Simulation summary

Calculations on CeTiO2S in P4/mmm, #123 with MACE-MPA-0 (machine-learned potential) yield an average volume per atom of 14.8 A^3/atom. Calculations on Fe5CuSe6 in R-3, #148 ((0001) biaxial strain, ε = +1%) with DFT (PBE) yield a lattice parameter along the a axis of 6.667 Å, a lattice parameter c of 15.28 Å, a mass density of 6.915 g/cm^3, a nearest-neighbor distance averaged over all atoms of 2.472 Å, a minimum distance from Fe to its nearest neighbors of 2.406 Å and a largest Fe–ligand distance in the first coordination shell of 2.629 Å. Calculations on CuPt-ordered InGaP2 in R3m (+1.5% biaxial strain in the (0001) plane) with GFN1-xTB (tight binding) (remark: without LO-TO splitting) yield a highest-frequency Γ mode without LO–TO splitting of 336 cm^-1. As measured, unstrained InGaP2 (alloy, F-43m) has a highest zone-centre phonon of 372 cm⁻¹ (infrared transmission). With r2SCAN+rVV10, we obtain for CoAgCuAl in I-4m2, #119 ((001) biaxial strain, ε = +2%) a density of electronic states g(E) within roughly 0.4 eV on either side of the Fermi level of 0.385 states/eV per atom and a highest spin moment of any atom of 1.811 μB. With DFT-LDA, we obtain for alpha-MnS in Fm-3m, #225 (P = 3 GPa) (remark: not the ground state) an average volume per atom of 14.0 A^3/atom. In experiments on MnS (Fm-3m) at ambient pressure, the volume is 17.82 Å³/atom (diffraction). Calculations on In2AlSb3 in P-3m1 with DFT (r2SCAN) yield an average volume per atom of 26.6 A^3/atom. Calculations on GaAl2PAs2 in P3m1 (+0.5% uniaxial strain along [0001]) with GFN1-xTB (tight binding) yield a strain energy of 0.185 meV atom⁻¹ and an axial stress under uniaxial loading (tensile positive) of 0.506 GPa. With PBE+D3, we obtain for wurtzite AlP (P = 1 GPa) (remark: without LO-TO splitting) a highest-frequency Γ mode without LO–TO splitting of 441 cm^-1.